First-principles data

[r2SCAN meta-GGA] iron beryllium silicide (Fe2BeSi) (P4/nmm): bulk modulus B_0 = 183 GPa
[HSE06 hybrid DFT] epsilon-molybdic oxide: calculated direct band gap = 4.23 eV [observed: MoO3 (orthorhombic alpha-MoO3, Pnma): smallest direct gap = 3.2 eV (nanostructure, diffuse reflectance spectroscopy)]
[r2SCAN, harmonic] Li-Pt-Al compound LiPtAl2 (Fm-3m): lowest zone-centre optical mode frequency calculated with r2SCAN (negative if imaginary) = 196 1/cm, r2SCAN wavenumber of the highest optical mode at Γ excluding the non-analytical term = 435 1/cm, lowest r2SCAN phonon frequency at zone-boundary points q = G/2 (negative if imaginary) = 80 1/cm, largest imaginary phonon frequency (r2SCAN, given as negative, 0 if none) = 0 1/cm, highest phonon frequency calculated with r2SCAN = 469 1/cm, average phonon frequency (r2SCAN) = 260 1/cm
[r2SCAN meta-GGA] La-Cu-In compound LaCu2In (Fm-3m): E_f = -0.29 eV atom⁻¹
[r2SCAN+rVV10] Eu1 F7 P1 (R3): calculated direct band gap = 1.16 eV
[r2SCAN+rVV10] ordered ZnTe0.5S0.5 (Pmc21): net spin moment = 0.00 μ_B/atom
[HSE06 hybrid DFT] cesium thallium barium chloride (CsTlBaCl4) (I4/mmm): calculated E_g = 4.22 eV
[HSE06 hybrid DFT] potassium sodium copper phosphide (KNaCu4P2) (R3m): average volume per atom = 24.3 Å3/atom